DFT results

Crystal & Space group & System & Method & Remark & Result & experimental value \\
\hline
Co3Au3Sn2 & Pm & - & PBEsol+DMFT & - & long-time d-shell moment in the paramagnet (maximum over sites) 0.679 Bohr magnetons; max. instantaneous d moment 1.511 Bohr magnetons; quasiparticle mass enhancement 1/Z 2.127 & - \\
GeH₃Cl (chlorogermane) & #36 & at 2 GPa & rVV10 & - & lowest optical phonon frequency at Γ (imaginary shown as negative) 58.81 cm^-1 & - \\
Cd₃Zn₃S₂Te₄ & #156 & - & PET-OMat-S (machine-learned potential) & - & volume per atom 29.5 Å3/atom & - \\
La4GeSi3 & Pmm2 & -0.75% biaxial strain in the (001) plane & PET-MAD-S 1.6 (machine-learned potential) & - & volume per atom 25.6 Å3/atom & - \\
TlCuSnTe₃ & #11 & - & PET-OMAD-S (machine-learned potential) & - & lowest optical phonon frequency at Γ (imaginary shown as negative) 21.38 cm^-1 & - \\
HfCr4In3 & P4/mmm & - & DFT-LDA & doubtful: it includes the strain energy of another functional's geometry & formation energy 0.43 eV per atom & - \\
C₈H₆F₃NO & #2 & at 4.5 GPa & r2SCAN+D3(BJ) & - & volume per atom 8.0 Å3/atom & C8H6F3NO (P-1) at ambient pressure: volume 10.30 Å³/atom (150 K, diffraction) \\
PbH₃Br & #36 & - & rVV10 & - & computed band-gap energy 2.47 eV & - \\
Hf2NiSi2 & C2/m & - & r2SCAN+rVV10 & - & computed band-gap energy 0.00 eV & - \\
C₄H₈N₂O₂Se & #2 & at 3 GPa & DFT-LDA & doubtful & CBM effective mass 3.02 m₀ & - \\
Mg3Hg2STe4 & R3m & - & WC & - & computed band-gap energy 0.51 eV & - \\
CaCdOS & #186 & - & DFT (PBEsol) & - & volume per atom 19.1 Å3/atom & - \\
Tl₄IrS₄ & #12 & - & TASK & - & mean density of states in a window of roughly ±0.2 eV centred on E_F 0.399 states/eV per atom & - \\
Ta₅VCo₁₀ & #71 & ε_biax = +1.5% in the (001) plane & DFT (PBEsol) & - & total magnetic moment per atom 0.10 μB per atom & - \\
Ni₂C & #136 & - & LDA (VWN) & - & mean density of states in a window of roughly ±0.2 eV centred on E_F 0.370 states/eV per atom & - \\
C₅H₈Cl₈Ta₂O₅ & #14 & - & rVV10 & - & volume per atom 15.7 Å3/atom & - \\